DFT results

DD-PBE0 predicts that hexagonal SnMgSe2 in P63mc (uniaxial [1-100] strain of -0.8%) has a computed bandgap of 1.5 eV.

DFT-PBEsol gives KCl in P63/mmc a density ρ of 1.645 g/cm3, an average nearest-neighbour interatomic distance of 3.059 angstrom, an a-axis lattice constant of 5.299 angstrom, a c lattice constant of 6.187 angstrom and a ⟨dNN⟩ (K site, 4-fold coordination) of 3.068 angstrom. When KCl (sylvine, Fm-3m) is measured, the density is 1.98 g/cm³.

MACE-MPA-0 (machine-learned potential) gives orthorhombic Rb3NbO4 in Imm2 (remark: without LO-TO splitting) a highest Γ-point phonon frequency of 780 1/cm.

DFT-HSE06 predicts that Ca2PtSe in P4/mmm (on the lattice of Ba2PtSe) has a computed bandgap of 1.5 eV.

DFT-PBEsol predicts that triclinic AgZn3InS5 in P1 (remark: doubtful) has an ε∞ (isotropic average) of 6.728 and a long-wavelength refractive index n∞ averaged over polarisation directions of 2.594. When AgZn3InS5 (phase not stated) is measured, the refractive index is 2.31 (at 1064 nm, in the basal plane, 298 K).

optB88-vdW predicts that orthorhombic Ir6Zn3Al2Ga in Immm ([001]–[010] shear strain: +1.2%) has a density of states within about 0.4 eV of the Fermi energy of 0.294 states/eV per atom.

DFT-PBEsol predicts that zincblende LiCl (remark: without LO-TO splitting) has a highest Γ-point phonon frequency of 326 1/cm. Experimentally, LiCl (Fm-3m) has a highest zone-centre phonon of 201 cm⁻¹ (film, far-infrared transmission).

DFT-PBEsol gives rhombohedral Ga8PAs7 in R3m a computed minimum direct band gap of 0.535 eV.

DFT-r2SCAN gives Ca2YCu3 in P4/mmm a phonon contribution to the basal-plane electrical resistivity at room temperature of 16.44 μΩ-cm, a c-axis electron-phonon resistivity at room temperature of 35.19 μΩ-cm, a λ of 0.388 and a mean free path of electrons at room temperature of 6.127 nm.

DFT-PBEsol predicts that orthorhombic NbRh2Zn in Fmmm has a density of states within about 0.4 eV of the Fermi energy of 0.395 states/eV per atom.

optB88-vdW gives rhombohedral Cu3Si2 in R-3m ([0001]–[1-100] shear strain: +1.12%) a density of states within about 0.2 eV of the Fermi energy of 0.270 states/eV per atom.

DFT-PBEsol gives rhombohedral KAlS2 in R-3m an enthalpy of formation of -1.2 eV per atom.

DFT-PBEsol predicts that monoclinic Ga5N4Sb in Cm has an atomic volume of 14 Å³ per atom.

r²SCAN-L predicts that cubic TiRuRhIn in F-43m has an enthalpy of formation of -0.6 eV per atom.

DFT (LDA) gives tetragonal Cd5OS4 in I-4m2 a wavenumber of the lowest-lying optical phonon at the Brillouin zone centre (negative if imaginary) of 36.77 1/cm.

DFT-PBEsol predicts that hexagonal ZnSe in P6422 has an atomic volume of 20 Å³ per atom. In experiments on ZnSe (F-43m), the volume is 22.76 Å³/atom (diffraction).

DFT-PBEsol gives rhombohedral NbTa2C2 in R-3m (remark: without LO-TO splitting) a highest Γ-point phonon frequency of 644 1/cm.

AM05 gives monoclinic BaNa2HfSe3S in Cm (remark: doubtful: it includes the strain energy of another functional's geometry) an enthalpy of formation of -1.4 eV per atom.

DFT-PBEsol predicts that CdHfSb in P4/nmm (on the lattice of ZnHfSb) has a density of states within about 0.2 eV of the Fermi energy of 0.358 states/eV per atom.

TM predicts that trigonal AgC2N3 has a computed bandgap of 2.9 eV.

HSE06+D3(BJ) predicts that rhombohedral GeBiTe3 in R-3 (+4.5% strain along [1-100], no Poisson relaxation) has a computed minimum direct band gap of 0.541 eV, a ΔE vs. the undeformed cell of 13.14 meV per atom and a uniaxial stress σ (positive in tension) of 2.874 GPa.

PET-OMAD-S (machine-learned potential) predicts that MoPt2-type WPt2 ((001) biaxial strain, ε = +2%) has a wavenumber of the lowest-lying optical phonon at the Brillouin zone centre (negative if imaginary) of 98.59 1/cm.

DFT-PBEsol predicts that tetragonal Ga2AlNP2 in I-4m2 has an enthalpy of formation of -0.3 eV per atom.

DFT-PBEsol gives cubic Zr3SiC in Pm-3m a density of states within about 0.2 eV of the Fermi energy of 0.764 states/eV per atom, a modulus of rigidity (Hill average) of 32.85 GPa, a Hill-averaged Young's modulus of 91.91 GPa, a second-order elastic constant C11 of 220.7 GPa, a second-order elastic constant C12 of 116.5 GPa and a second-order elastic constant C44 of 23.93 GPa.